Computed values

When SmNbO4 (C2/c) is measured, the band gap is 4.95 eV (monoclinic fergusonite, powder, UV-vis diffuse reflectance).
Task: estimate the PBE0 result for SmNbO4 (space group C2/c) (remark: 4f levels left out).
Answer: calculated energy band gap 6.1 eV

Measurements on Mn3Sn (P63/mmc) find a bulk modulus of 64.5 GPa (hexagonal kagome, antiferromagnetic, single crystal, 300 K, resonant ultrasound spectroscopy).
Task: estimate the PBE+D3 result for Mn3Sn (space group No. 194).
Answer: B0 129 GPa

Task: estimate the GLLB-SC result for CdNa2S4Sn (space group No. 5) (lattice parameters and atomic positions from r2SCAN+rVV10).
Answer: calculated min. direct gap 3.86 eV

Measurements on Ni3Si (Pm-3m) find a formation enthalpy of -35.5 kcal/mol (β', cubic).
Q: What does MS2 give for L12 trinickel silicide?
A: The E_f is -0.4 eV/atom.

Task: estimate the r²SCANh result for Ba2InSmTe5 (space group No. 36) (lattice parameters and atomic positions from r2SCAN+rVV10) (remark: 4f levels left out).
Answer: calculated min. direct gap 1.48 eV

Experimentally, HfC (Fm-3m) has a bulk modulus of 241 GPa (298 K).
Q: What does HSEsol give for rock salt hafnium monocarbide?
A: The B0 is 258 GPa.

Q: What does SCAN give for sodium tetrahydroborate (space group No. 137)?
A: The volume is 9 Å^3/atom.

Task: estimate the r²SCAN0 result for pyrochlore lanthanum zirconate.
Answer: calculated energy band gap 6.8 eV